At the DFT (PBEsol) level, tetragonal Si2Ta (I4/mmm) shows an electronic DOS in a window of about ±0.2 eV centered on the Fermi energy of 0.278 states/eV per atom, a mean Fermi speed of 7.470 10⁵ m/s, a polycrystalline shear modulus in the Voigt-Reuss-Hill approximation of 148.6 GPa, a Young's modulus (Voigt–Reuss–Hill average) of 354.3 GPa, an elastic constant C11 of 287.1 GPa and an elastic constant C12 of 150.3 GPa. In the lab, Si2Ta (P6422) shows a shear modulus of 151 GPa (295 K, resonant ultrasound spectroscopy) and a Young's modulus of 359 GPa (295 K, resonant ultrasound spectroscopy).

According to DFT (PBEsol), tetragonal Co2Pd2RuSi5 (P4mm) has an electronic DOS in a window of about ±0.2 eV centered on the Fermi energy of 0.527 states/eV per atom.

According to MS2, monoclinic GeSi3TaTi3 (Pm) (+3.6% [100]/[010] shear strain) has an electronic DOS in a window of about ±0.2 eV centered on the Fermi energy of 0.550 states/eV per atom.

According to DFT (PBEsol), a free-standing 2D crystal of NbSTe (at the lattice parameters of PtSTe) (remark: doubtful) has an electronic DOS in a window of about ±0.2 eV centered on the Fermi energy of 1.191 states/eV per atom.

At the LDA+SOC level, ZrTe2 (P-3m1) (+2% biaxial strain in the (0001) plane, other dimensions held) shows an electronic DOS in a window of about ±0.2 eV centered on the Fermi energy of 0.334 states/eV per atom and a mean Fermi speed of 4.715 10⁵ m/s.

According to RPBE, Rb4CuSbBr3 (P-6m2) has an electronic DOS in a window of about ±0.2 eV centered on the Fermi energy of 0.326 states/eV per atom.

At the DFT (PBEsol) level, Au3Cd2 (C2/m) (-0.5% uniaxial strain along [010]) shows an electronic DOS in a window of about ±0.2 eV centered on the Fermi energy of 0.269 states/eV per atom, a strain-induced change in total energy of 0.056 meV per atom and an axial stress under uniaxial loading (tensile positive) of -0.041 GPa.

According to rev-vdW-DF2, trigonal Pt2Se6Zr (P-3m1) (+2.4% biaxial strain parallel to (0001), zero out-of-plane strain) has an electronic DOS in a window of about ±0.2 eV centered on the Fermi energy of 0.176 states/eV per atom, a strain-induced change in total energy of 13.55 meV per atom and an average in-plane normal stress (+ tensile, − compressive) of 3.956 GPa.

At the DFT (PBEsol) level, orthorhombic CaCdPtSn (Amm2) (remark: doubtful: the k-mesh, or the interpolation on it, may be too coarse) shows an electronic DOS in a window of about ±0.2 eV centered on the Fermi energy of 0.336 states/eV per atom.

At the r2SCAN+rVV10 level, tetragonal BiPt2 (P4/nmm) (biaxially strained by -0.5% in the (100) plane) shows an electronic DOS in a window of about ±0.2 eV centered on the Fermi energy of 0.452 states/eV per atom.

According to WC, β-tin Si (I41/amd) has an electronic DOS in a window of about ±0.2 eV centered on the Fermi energy of 0.362 states/eV per atom, a mean Fermi speed of 12.60 10⁵ m/s and a relative energy E_rel (reference: R-3 structure) of 87.60 meV per atom.

At the DFT (PBE) level, cubic CoSi (Fm-3m) shows an electronic DOS in a window of about ±0.2 eV centered on the Fermi energy of 0.757 states/eV per atom, a mean Fermi speed of 4.268 10⁵ m/s and a relative energy E_rel (reference: P213 structure) of 702.1 meV per atom.

According to r2SCAN meta-GGA, B32 AlLi has an electronic DOS in a window of about ±0.2 eV centered on the Fermi energy of 0.121 states/eV per atom.

At the DFT (PBE) level, monoclinic AuIn4 (C2/m) (biaxially strained by +2% in the (100) plane) shows an electronic DOS in a window of about ±0.2 eV centered on the Fermi energy of 0.417 states/eV per atom.

According to DFT (PBEsol), orthorhombic CN2TaV2 (Amm2) (at the lattice parameters of TaW2CN2) has an electronic DOS in a window of about ±0.2 eV centered on the Fermi energy of 0.693 states/eV per atom.

At the DFT (PBE) level, L10 FeNi (ε_[001] = -1.6%, uniaxial) shows an electronic DOS in a window of about ±0.2 eV centered on the Fermi energy of 0.640 states/eV per atom, a mean Fermi speed of 4.666 10⁵ m/s, a spin polarization near EF of -48.62 %, a maximum atom-resolved spin moment of 2.644 μ_B, a strain-induced change in total energy of 1.857 meV per atom and an axial stress under uniaxial loading (tensile positive) of -2.940 GPa. Experiment gives unstrained FeNi (alloy, Fm-3m) an ordered moment of 2.6 μB (for Fe, neutron diffuse scattering).

According to DFT (PBE), monoclinic BiCo2In (P2_1) (at a pressure of 4 GPa) (remark: doubtful) has an electronic DOS in a window of about ±0.2 eV centered on the Fermi energy of 0.699 states/eV per atom.

According to DFT (PBEsol), rhombohedral MgOs2ScY4 (R-3m) (at a pressure of 1.5 GPa) has an electronic DOS in a window of about ±0.2 eV centered on the Fermi energy of 0.829 states/eV per atom.

According to WC, KNi2PBr (I4mm) has an electronic DOS in a window of about ±0.2 eV centered on the Fermi energy of 0.703 states/eV per atom.

According to r2SCAN meta-GGA, SrCu4As2 (R-3m) has an electronic DOS in a window of about ±0.2 eV centered on the Fermi energy of 0.194 states/eV per atom.

At the DFT-LDA level, tetragonal Al4La (I4/mmm) shows an electronic DOS in a window of about ±0.2 eV centered on the Fermi energy of 0.493 states/eV per atom.

According to vdW-DF-C09, rhombohedral Co3GePdSi3 (R3) (biaxially strained by +2% in the (0001) plane) has an electronic DOS in a window of about ±0.2 eV centered on the Fermi energy of 0.439 states/eV per atom.

According to r2SCAN meta-GGA, trigonal Cu2MgO4Si (P-3m1) (remark: doubtful) has an electronic DOS in a window of about ±0.2 eV centered on the Fermi energy of 0.336 states/eV per atom.

According to DFT-LDA, Ta2WCN2 (Pm) (-1.2% biaxial strain in the (010) plane) has an electronic DOS in a window of about ±0.2 eV centered on the Fermi energy of 0.141 states/eV per atom.